Simulation summary

| Crystal | Space group | Case | experiment | Functional | Remark | Result |
|---|---|---|---|---|---|---|
| La2O7Ti2 | Cmc2_1 | +3.6% shear strain between [010] and [100] | - | GGA-PBEsol | - | electron effective mass 1.44 mₑ |
| Ca2Ni6P5 | I4/mmm | +3% uniaxial strain along [001] | - | MACE-MPA-0 (machine-learned potential) | - | average volume per atom 14.0 Å³ per atom |
| stishovite (SiO2) | P42/mnm | - | formation enthalpy -874.4 kJ/mol, or -3.0207 eV/atom (stishovite, 298 K) | rSCAN | - | E_f -2.94 eV/atom |
| BiSbSe3 | - | isolated sheet | - | GGA-PBEsol | - | electron affinity (EA) 5.01 eV |
| Bi2Mn3Zr3 | R32 | no spin | - | AM05 | - | calculated energy gap 0.00 eV |
| C3Nb2Ta | Immm | - | - | PET-MAD-S 1.6 (machine-learned potential) | without LO-TO splitting | maximum zone-center phonon frequency (no LO-TO splitting) 585 cm^-1 |
| As2Ga3N | P3m1 | +1% uniaxial strain along [0001] | - | MACE-MPA-0 (machine-learned potential) | - | average volume per atom 19.6 Å³ per atom |
| Pt3S2Se3Te | - | isolated sheet, +2% biaxial strain in its plane | - | DFT-LDA | - | electron affinity (EA) 4.60 eV |
| Ge3Si2Sn | Imm2 | -1% uniaxial strain along [010] | - | GFN1-xTB (tight binding) | - | ΔE vs. the undeformed cell 0.741 meV atom⁻¹; tension-positive uniaxial stress -0.970 GPa |
| Ag2AuBi2 | Cmce | at 0.5 GPa | - | r2SCAN meta-GGA | - | a 10.79 Å; length of lattice vector b 8.724 Å; c 4.972 Å; volumetric mass density 11.79 g/cm3; mean nearest-neighbour distance 2.919 Å; min. Ag–1NN distance 2.854 Å |
| hexagonal BaO3Ti | P6_3/mmc | +2% uniaxial strain along [0001] | unstrained BaO3Ti (P63/mmc): volume 13.21 Å³/atom (296 K, diffraction) | SevenNet-0+D3(BJ) (machine-learned potential) | - | average volume per atom 13.5 Å³ per atom |
| ordered Sn0.5Ge0.5O | Cm | - | - | rev-vdW-DF2 | - | orientationally averaged effective hole mass (harmonic average) 1.093 mₑ |
| W2Se3Te | - | sheet, +1.5% uniaxial strain in its plane, at right angles to a shortest lattice vector | - | PBE0@PBE | doubtful | electron affinity (EA) 3.29 eV |
| GeSSe | - | isolated sheet, on the lattice of SnSSe | - | GGA-PBEsol | doubtful | electron affinity (EA) 5.98 eV |
| Ba2ZrTiO6 | Amm2 | -1% uniaxial strain along [100] | - | GGA-PBE | - | calculated minimum direct energy gap 3.228 eV |
| Al8Cu2NiTi | P422 | -1.2% biaxial strain in the (110) plane | - | GGA-PBEsol | - | average volume per atom 14.9 Å³ per atom |